Simulation summary

MACE-MPA-0 (machine-learned potential) gives L21 Co2FeGe a formation enthalpy of -0.16 eV atom⁻¹. Measurements on Co2FeGe (Fm-3m) find a formation enthalpy of -46.39 kJ/mol (powder, 298 K, high-temperature direct synthesis calorimetry).
r2SCAN+rVV10 predicts that MoSeTe (#160) (remark: doubtful: it includes the strain energy of another functional's geometry) has a formation enthalpy of -0.49 eV atom⁻¹.